We ran r2SCAN on K3AsS4 [I-43m] and found that its mass per unit volume is 2.37 g/cm3, its formation energy with respect to competing phases is 24 meV/atom and its cohesive energy per atom is 3.18 eV atom⁻¹.
When Gd2Y3P4 [R-3m] is calculated with r2SCAN, the magnetization M is 0.00 μB/atom.
We ran r2SCAN on Na3VO4 [I-43m] and found that its mean atomic volume is 12.5 Å^3/atom.
When Sc2IrIn8 [P4/mmm] is calculated with r2SCAN, the bulk modulus B0 is 77 GPa.
When Ba4Cr2WMoO12 [R-3m] is calculated with r²SCAN+U, the mass per unit volume is 7.19 g/cm3.
When CaCrF4 [I4/mcm] (double counting: following, kelvin: 600) is calculated with PBEsol+DMFT at 600 K, the magnetic-ion contribution to the states at the poorer edge of the DMFT gap (0 if there is no gap or a wide band sets it) is 91 % and the DMFT lasting moment m averaged over the Cr sites is 3.9 Bohr magnetons.
When Rb3Co2O5 [C2/m] is calculated with r²SCAN+U (remark: the magnetic order is undecided), the highest magnetic moment on any atom is 2.87 Bohr magnetons, the saturation magnetisation μ_0M_s is 0.00 T and the FM stabilisation energy against the most favourable competing order is -282 meV per magnetic atom.
When Gd2PdO4 [I4/mmm] is calculated with r²SCAN+rVV10, the highest magnetic moment on any atom is 6.85 Bohr magnetons, the saturation magnetisation μ_0M_s is 0.00 T, the Fermi-level spin polarization magnitude is 0.0 % and the FM stabilisation energy against the most favourable competing order is -5 meV per magnetic atom.
We ran PBEsol+DMFT at 600 K, paramagnetic on Li2FeN2 [Ibam] (double counting: following, kelvin: 600) and found that its band gap of the paramagnetic state from DMFT is 0.0 eV, its DFT+DMFT mass enhancement factor is 2.2, its linear specific-heat coefficient γ (DMFT, per f.u.) is 14.1 mJ/(mol K²), its largest screened local moment along one axis from paramagnetic DMFT is 1.2 Bohr magnetons and its maximum DMFT instantaneous local moment √⟨m_z²⟩ is 2.15 Bohr magnetons.
We ran r2SCAN on TaNb3B4 [Pmm2] and found that its E_f is -0.86 eV atom⁻¹.
We ran r2SCAN on Ta2NbB6 [P6/mmm] and found that its E_f is -0.71 eV atom⁻¹.
When Ti2FeCu3Ga2 [Pn-3m] is calculated with r2SCAN, the magnetization M is 0.00 μB/atom.
We ran r2SCAN on LaScCu4Si4 [P4/mmm] (no spin) and found that its mass per unit volume is 5.78 g/cm3, its cohesive energy per atom is 4.76 eV atom⁻¹ and its N(EF) is 0.24 per eV per atom.
We ran r2SCAN on Fe4Co3Ni [R-3m] and found that its magnetization M is 2.31 μB/atom.
We ran HSEsol on BaLu2Se4 [P2/m] and found that its mean atomic volume is 30.3 Å^3/atom. As measured, BaLu2Se4 (Pnma) has a volume of 27.54 Å³/atom (293 K, diffraction).
When SmPb2Sn [P4/mmm] is calculated with PBEsol with Hubbard-I f levels, the calculated energy gap within Hubbard-I (either gapless or with a 4f level as a gap edge) is 0.0 eV.
When CoTiO2(OH)3 [P1] is calculated with r²SCAN+rVV10, the E_f is -1.79 eV atom⁻¹.
We ran r²SCAN+U on Sr2VO4 [P21/c] and found that its E_f is -2.98 eV atom⁻¹.
We ran r2SCAN on Mg(BrO3)2 [Fdd2] and found that its magnetization M is 0.00 μB/atom.
When Eu3Mg [Immm] is calculated with r2SCAN, the mass per unit volume is 5.34 g/cm3, the formation energy with respect to competing phases is 14 meV/atom, the cohesive energy per atom is 2.10 eV atom⁻¹ and the N(EF) is 1.12 per eV per atom.
We ran r2SCAN on Na3Zr2Sn2N5 [P3m1] and found that its mean atomic volume is 15.2 Å^3/atom.
When Sc2V2O7 [C2/m] is calculated with r²SCAN+U, the E_f is -3.13 eV atom⁻¹.
When Eu2FeO4 [I4/mmm] is calculated with r²SCAN+rVV10, the mass per unit volume is 7.97 g/cm3, the cohesive energy per atom is 5.80 eV atom⁻¹ and the N(EF) is 1.06 per eV per atom.
We ran r²SCAN+rVV10 on InBr3 [C2/m] and found that its magnetization M is 0.00 μB/atom.